| formula | space group | case | theory | volume [Å³/atom] | observed |
|---|---|---|---|---|---|
| WMo2O7 | Cc | - | r2SCAN+rVV10 | 11.3 | - |
| MnScN2 | P-3m1 | - | r2SCAN | 9.9 | - |
| SnMoSe5 | P1 | - | r2SCAN+rVV10 | 26.4 | - |
| PbNiO3 | R3c | - | r2SCAN+U | 11.8 | - |
| YCo3Ag3 | P21/m | - | r2SCAN | 16.2 | - |
| CdZn2TeSe2 | Cc | - | r2SCAN+rVV10 | 26.0 | - |
| Au5SbS4 | R3 | - | r2SCAN+rVV10 | 26.4 | - |
| SrCrTiO6 | P-1 | - | r2SCAN | 12.7 | - |
| Cu2ZnMn(AsO4)2 | C2/m | - | r2SCAN | 11.3 | - |
| Pb6CuTi5O17 | P4mm | - | r2SCAN+rVV10 | 13.2 | - |
| DyMn8Si | Cmcm | - | r2SCAN | 16.2 | - |
| Ni2SiO4 | P63mc | - | r2SCAN+U | 9.7 | Ni2SiO4 (Pnma): volume 10.11 Å³/atom (diffraction) |
| Sr3ZrSe5 | C2/c | - | r2SCAN | 30.7 | - |
| AuInZrO5 | P4212 | NM calculation | r2SCAN+rVV10 | 11.4 | - |
| Nb5Co3 | Im-3m | - | r2SCAN | 15.4 | - |
| La2CuScS5 | Pnma | NM calculation | r2SCAN+rVV10 | 20.9 | - |
| ScPt2Ga4 | R-3m | - | r2SCAN | 16.6 | - |
| Zr2SiN4 | Pmna | - | r2SCAN | 12.3 | - |
| AuAl2TiS5 | P21/m | - | r2SCAN+rVV10 | 18.9 | - |
| MgMoF8 | P-1 | - | r2SCAN+rVV10 | 12.4 | - |
| ThNbB4 | Cmmm | - | r2SCAN | 11.8 | - |
| V4Si4O13 | P-1 | - | r2SCAN+U | 11.2 | - |
| Al2TaO5 | P1 | - | r2SCAN | 9.6 | - |
| CoInSn2 | Cmmm | - | r2SCAN | 21.5 | - |
| WBeB | Cmcm | - | r2SCAN | 10.2 | - |
| Sc3ZrO5N | I212121 | - | r2SCAN+rVV10 | 12.1 | - |
| La2Fe3Sn5 | Pmma | - | r2SCAN | 23.7 | - |
| SrYGaTe4 | P21/m | - | r2SCAN | 37.0 | - |
| Th5Pt4Cd | Pbam | - | r2SCAN | 25.0 | - |
| Co2FeAl | Fm-3m | - | PBEsol | 11.1 | - |
| Mg2BeO3 | Pmn21 | - | r2SCAN | 8.5 | - |
| Sc2Sn3N4 | R-3m | - | r2SCAN+rVV10 | 15.2 | - |